How well do first-principles methods describe B2 PdMg?

Lattice constant a. Calculations give 3.188 Å with PBE, 3.155 Å with r2SCAN and 3.143 Å with PBEsol. In the lab it is 3.17 Å (B2), 3.16 Å (diffraction) and 3.12 Å (B2).

Volume. Calculations give 15.42 Å³/atom with SCAN, 15.55 Å³/atom with PBEsol, 15.69 Å³/atom with PET-MAD-S 1.6 (machine-learned potential), 15.54 Å³/atom with r²SCAN+rVV10, 16.86 Å³/atom with BLYP, 16.19 Å³/atom with PBE, 16.17 Å³/atom with PET-OMat-S (machine-learned potential), 15.61 Å³/atom with MS1, 17.95 Å³/atom with EAM (force field), 16.22 Å³/atom with SevenNet-l3i5 (machine-learned potential), 15 Å³/atom with LDA, 16.07 Å³/atom with MACE-MPA-0 (machine-learned potential), 16.37 Å³/atom with rVV10 and 15.7 Å³/atom with r2SCAN. In the lab it is 15.19 Å³/atom (diffraction).